Volume: theory against experiment

CsMn(CN)3 (Fm-3m): calculated: r2SCAN 15.88 Å³/atom | measured: 18.64 Å³/atom (293 K, diffraction)
Pu2O2S (P-3m1): calculated: PET-OMat-S+D3(BJ) (machine-learned potential) 16.34 Å³/atom; optPBE-vdW 17.44 Å³/atom; HSE12s 18.32 Å³/atom; r2SCAN 17.73 Å³/atom; MACE-MPA-0 (machine-learned potential) 17.35 Å³/atom; PBEsol 16.46 Å³/atom; HSE06 18.18 Å³/atom | measured: 18.13 Å³/atom (diffraction)
Ga (Cmcm): calculated: PET-OMAD-S (machine-learned potential) 17.94 Å³/atom; MACE-MPA-0 (machine-learned potential) 19.07 Å³/atom; MS-PBEl 18.39 Å³/atom; HSE06 18.58 Å³/atom; WC 18.25 Å³/atom; LDA 17.53 Å³/atom; r2SCAN 18.13 Å³/atom; PBEsol 17.96 Å³/atom | measured: 18.68 Å³/atom (257 K, diffraction)
(CNS3Br)(AsF6) (P-1): calculated: r2SCAN+rVV10 16.67 Å³/atom | measured: 17.51 Å³/atom (198 K, diffraction)